Calculations on NiNb₄P (P4/mcc) with r²SCAN+rVV10 yield a shear modulus of 108 GPa and an E of 277 GPa. With r²SCAN+rVV10, we obtain for stibiotantalite (TaSbO₄) a magnetic moment of 0.00 μB per atom. Calculations on Bi₂PbBa₄SbO₁₂ (R3̄) with r²SCAN, for the best-conducting or the mean polarisation yield a lowest plasmon energy ħω_p (highest-conductivity or averaged polarization) of 0.92 eV. Calculations on Al₃Lu₂C₃N (P6₃/mmc) (temperature: 900, bands: hse06, carriers: electrons, doping: 19) with AMSET without the carriers' screening of phonons (r²SCAN's bands fitted to HSE06's, with spin-orbit coupling) yield an AMSET electron drift mobility at T = 900 K of 22 cm2/V·s, an electron drift mobility along the second-best axis at T = 900 K from AMSET of 28 cm2/V·s, a polar optical phonon (POP) fraction of intrinsic electron scattering at 900 K of 98 %, a polar optical phonon scattering rate of electrons in the pure crystal at 900 K of 219.1 per ps, an AMSET-calculated mobility at 900 K for an electron concentration of 10¹⁹ cm⁻³ of 21 cm2/V·s and a σ (AMSET, ne = 10¹⁹ cm⁻³, T = 900 K) of 34 S/cm. Calculations on Re₃Mo₄W₅C₁₂ (P6̄) with DFT (r2SCAN) yield a shear modulus of 298 GPa and an E of 718 GPa. Calculations on Al₂BeSe₄ (Fd3̄m) with DFT-PBEsol yield a computed minimum vertical gap between the valence and conduction bands of 1.40 eV. Calculations on Ag₃Rb₁₁O₅ (C2/m) with r²SCAN+rVV10 yield a ρ of 4.64 g/cm³, a formation energy with respect to competing phases of 35 meV atom⁻¹, a cohesive energy of 2.58 eV/atom and a DOS at the Fermi level of 0.07 per eV per atom. Calculations on BiIrSe (P213) with r²SCAN with the gap of HSE06, with independent particles yield a 365 nm k value of the film of 2.69 and a refractive index n of the film at 365 nm of 3.62. With r²SCAN+rVV10, we obtain for the (0001) surface of Ca3Bi2Te6 (R-3m) a γ_surf of 0.15 J m⁻². Calculations on alpha-BeCl₂ (Ibam) with r²SCAN+rVV10 yield a shear modulus of 8 GPa and an E of 20 GPa. With r²SCAN+D4, we obtain for Li4ThTe4 (P-3m1) a shear modulus of 7 GPa and an E of 19 GPa. Calculations on Cu2Sn2Si3P6 (I-42m) with DFT (r2SCAN) yield an incompressibility of 33 GPa. With DFT (r2SCAN), we obtain for YSiHBrF₃ (P2/m) an incompressibility of 17 GPa. With hybrid DFT (HSE06), we obtain for TaZnCaN₃ (Cc) an average volume per atom of 14.5 Å^3/atom. With r²SCAN+rVV10, we obtain for CaYZnGaAs2O2 (R3m) a computed minimum vertical gap between the valence and conduction bands of 0.72 eV. With r²SCAN+rVV10, we obtain for Mg₂GaWO₆H₅Se₂ (Pm) a ρ of 5.13 g/cm³, a formation energy with respect to competing phases of 54 meV atom⁻¹ and a cohesive energy of 4.49 eV/atom. Calculations on cubic BAs (F4̄3m) (carriers: electrons) with a thermal average over PBEsol's bands (fitted to HSE06's, with spin-orbit coupling) yield an n-type conductivity effective mass from HSE06 bands of 0.293 m₀. Calculations on InB₃O₆ (R3̄) (wavelength: 193, thickness: 1200, diameter: 40, bias: 3, gap: HSE06, bands: semilocal) with HSE06, with r²SCAN's spin-orbit correction yield a computed energy gap of the photodiode's absorbing layer of 5.70 eV. With hybrid DFT (HSE06), we obtain for MoAlO₄ (C2/m) a computed band gap of 2.16 eV. Calculations on Nb₄MgNa₂O₈ (P2/m) with G0W0@r²SCAN yield a computed smallest direct gap from G₀W₀, neglecting the electron–hole interaction of 2.43 eV. With hybrid DFT (HSE06), we obtain for Na4InGa3Bi2Sb14 (Pm) a computed minimum vertical gap between the valence and conduction bands of 0.68 eV. With DFT (r2SCAN), we obtain for RuMgScSb (F4̄3m) an average volume per atom of 17.5 Å^3/atom. Calculations on Ti₂MnCu₂O₈ (C2/m) with r²SCAN+U (remark: the magnetic order is undecided) yield a largest local moment of 2.56 μB, a magnetisation μ0M of 0.00 T and a ferromagnetic stabilization energy relative to the lowest competing magnetic order of -11 meV per magnetic atom. With Boltzmann equation in PET-MAD, on a structure that the potential relaxed and DFT didn't, we obtain for Al₂O₃ (C2/m) (temperature: 300) a mean phonon thermal conductivity κph at room temperature from the Peierls-Boltzmann equation with a learned interatomic potential of 36.22 W/mK, a MLIP-BTE lattice thermal conductivity κL in the best-conducting direction at room temperature of 45.61 W/mK, a lattice thermal conductivity along the least conductive direction at room temperature (BTE, machine-learned potential) of 25.69 W/mK, a κph anisotropy ratio (max/min, 300 K, MLFF + BTE) of 1.78, a mean phonon thermal conductivity κph at room temperature for isotopically pure material (Boltzmann transport, machine-learned force field) of 36.29 W/mK and an avg. phonon linewidth/frequency (300 K, BTE, ML potential) of 0.73 %. In the lab, Al2O3 (sapphire, R-3c) shows a thermal conductivity of 0.4 W/(cm K) (300 K). Calculations on the (001) surface of ZnGe5As2 (P-4m2) with DFT (r2SCAN) yield an ionization potential (IP) of 4.41 eV. With r²SCAN+U, we obtain for NiTa2O6 (P42/mnm) an average volume per atom of 11.3 Å^3/atom. Experiment gives NiTa2O6 (P42/mnm) a volume of 11.33 Å³/atom (diffraction). Calculations on HgZnSe2 (Pna21) (temperature: 900, bands: hse06, carriers: electrons, doping: 19) with phonons at Γ and the response to a field (r²SCAN) yield a static dielectric constant εs (AMSET input) of 15.1 and an effective polar-mode energy Epo of 17 meV. With r²SCAN, from the optical spectrum, we obtain for Pd₅Ba (P6/mmm) a ħω_p (Drude) of 4.19 eV. Calculations on Ni₃Co₂Ti₄ScLi₃Ge₅ (C2) (temperature: 600, bands: hse06, carriers: holes, doping: 21) with strained cells' stresses (r²SCAN+rVV10) yield a P-wave modulus (AMSET input) of 271 GPa. With r²SCAN+rVV10, we obtain for ThK₂Cl₆ (Pbcn) an average volume per atom of 27.6 Å^3/atom. With DFT (r2SCAN), we obtain for the (11-23) surface of Nd3Th4N7 (R3) a γ_surf of 1.44 J m⁻². With DFT (r2SCAN), we obtain for MgRbCsGeTe₄ (C2) an optical dielectric constant calculated with r2SCAN of 5.19.